compound  space group  case  functional  remark  electron effective mass m* [m₀]  observed
C10H10Br4N2Pt  C2/m, #12  -  HISS  -  2.50  -
RbIn2TlSe4  P-6m2, #187  -  r2SCAN  -  0.31  -
AgCuAl2S4  I-42m, #121  at 15 GPa  r2SCAN  -  0.49  -
2H-copper aluminum oxide  -  +2.4% uniaxial strain along [11-20]  r2SCAN  -  0.71  -
CsSiN  P4/nmm, #129  -  HSE06  doubtful: the cells may differ in a second way, such as a distortion that only some of them made, so their differences needn't come from the stated change  2.69  -
Ge8H26Al2N4  P-1, #2  -  LDA  -  0.61  -
KPbF3  Pm-3m, #221  -  PBEsol+SOC  -  0.39  -
SnWO5  C2  -  PBEsol  -  1.20  -
TiSi2O6  C2, #5  -  rSCAN  doubtful  6.48  -
S2As2O9  P2_1/c, #14  at 2 GPa  r2SCAN+D3(BJ)  doubtful: the result may have an error that comes from the set-up or the analysis  1.69  -
Nb3TeCl7  P3m1, #156  -  r2SCAN+D3(BJ)  -  1.97  -
pseudobrookite-type aluminum titanate  -  +2% uniaxial strain along [001]  vdW-DF2  -  2.38  -
SnPtSSe3  Pm, #6  -  LAK  doubtful  0.41  -
SrCuSF  P4/nmm  -  r2SCAN+D3(BJ)  -  0.36  -
Ca3SnF2  Cmcm, #63  at 0.5 GPa  r2SCAN  doubtful  0.65  -
Na2BiFeO4  P2/m, #10  on the lattice of Na2TlFeO4  PBEsol  doubtful  2.90  -
BaBiCuSe3  Cmcm, #63  on the lattice of BaBiCuTe3  HLE16  doubtful  0.35  -
Gd2CN2O2  P-3m1, #164  +1.5% biaxial strain in the (0001) plane  HSE06  -  0.71  -
MgCd3Se3Te  Amm2, #38  on the lattice of MgZn3Se3Te  HSEsol  doubtful: a control may not isolate what it is meant to, or may not be quite as described  0.15  -
CBrN  R3m, #160  -  TASK  doubtful  1.15  -
Cd3ZnSe4  P-43m, #215  -  LDA  -  0.04  -
copper(I) sulfate (Cu2SO4)  P2/c, #13  -  LDA+U  -  0.63  -
zinc-blende cadmium selenide  F-43m, #216  -  OFR2  -  0.07  CdSe (F-43m): electron mass 0.119 m_e (film, doped, 10.5 nm, 4.2 K, cyclotron resonance)
Ge2Bi2Se5  -  ultrathin sheet, +1% biaxial strain in its plane  r2SCAN  -  0.13  -